DFT results

Crystal, Space group, System, Functional, Calculated bandgap [eV], lab value
Fr₂NiF₆, Fm-3m, -, mTASK, 2.8, -
CaScAl₆, P4/mmm, +3% equibiaxial strain in (001), PBEsol, 0.0, -
GeMg₃O₄, R-3m, -, HSE06, 2.6, -
Pb₃SiC, Ima2, -, vdW-DF3-opt1, 0.0, -
H6InGaN2F6, Cm, +1% biaxial strain in the (001) plane, PBEsol, 4.8, -
Ti₂InN MAX phase, -, -, PBEsol+DMFT, 0.0, "band gap = 0 eV (Cr2AlC type, a metal, no gap)"
C₁₈Br₂F₁₀N₂S₂, P2₁/c, external pressure of 8 GPa, HSE06+D3, 2.5, -
Cu2ZnIn2S5, Cm, -, HSE06, 1.2, -
HfSn2S5Se, Cm, -, HSE06, 1.4, -
Ti₃VRu₄, P4/mmm, -, WC, 0.0, -
GeSiO₄, C2, -, r²SCAN, 5.1, -
Rb₂LiAsF₆, Fm-3m, -1.2% uniaxial deformation along [001], HSE06, 6.0, -
In3Ga4BAs8, P3m1, -, MS-PBEl, 0.0, -
LaCd2SiN, Cmcm, -, HSE06, 0.0, -
Si₂C₃, C2/m, -, B1WC, 2.0, -
AuSbAs, P2₁3, -, PBEsol, 0.0, -
RbLuO₂, R-3m, -, MS2, 3.6, -
Zr₂Zn₃Al₃, Pmmm, "under biaxial strain of +1.5% in the (100) plane, other dimensions fixed", LDA, 0.0, -
HfFeRhIn, F-43m, lattice fixed to that of HfFeRhAl, PBEsol, 0.0, -
Ag₃PS₄, I-42m, -3% equibiaxial strain in (001), HSE06, 2.2, "unstrained Ag3PS4 (Pmn21): band gap = 2.43 eV (powder, diffuse reflectance)"
MnGa₆, Cmcm, -, WC, 0.0, -
CaPd4O8, R-3m, -, r2SCAN+rVV10, 0.0, -
CrRu3, Pm-3m, +2.4% uniaxial strain along [001], HSE06, 0.0, -
TiNbMn₂, P4/mmm, -, PBEsol, 0.0, -